First-principles data

[PBEsol] trigonal CrTiSi3C5 (P3m1, trigonal): largest local magnetic moment (spin contribution) = 1.685 μB
[HSE06] rhombohedral Ba2LaRuO6 (barium lanthanum ruthenium oxide) (R-3, rhombohedral), under biaxial strain of +1.5% in the (0001) plane (remark: not the ground state): largest local magnetic moment (spin contribution) = 1.895 μB, energy difference ΔE with respect to the unstrained lattice = 4.224 meV per atom, average in-plane stress (σ_xx + σ_yy)/2 (tensile > 0) = 2.937 GPa; vs experiment: unstrained Ba2LaRuO6 (P-1): ordered moment 1.96 μB (powder, for Ru, neutron diffraction)
[PBEsol] rhombohedral MgFeF6 (magnesium iron fluoride) (R-3, rhombohedral), under biaxial strain of +1.6% in the (0001) plane: largest local magnetic moment (spin contribution) = 3.164 μB
[PBEsol+SOC] rhombohedral BiFeO3 (R3c), -1.5% uniaxial strain along [0001]: largest local magnetic moment (spin contribution) = 3.631 μB, largest single-atom μ_orb (magnitude) = 0.025 μB; vs experiment: BiFeO3 (R3c): ordered moment 3.9 μB (for Fe, give or take 0.2, including the spin that spreads onto neighbouring oxygen, at 5 K, by inelastic neutron scattering, on a single crystal)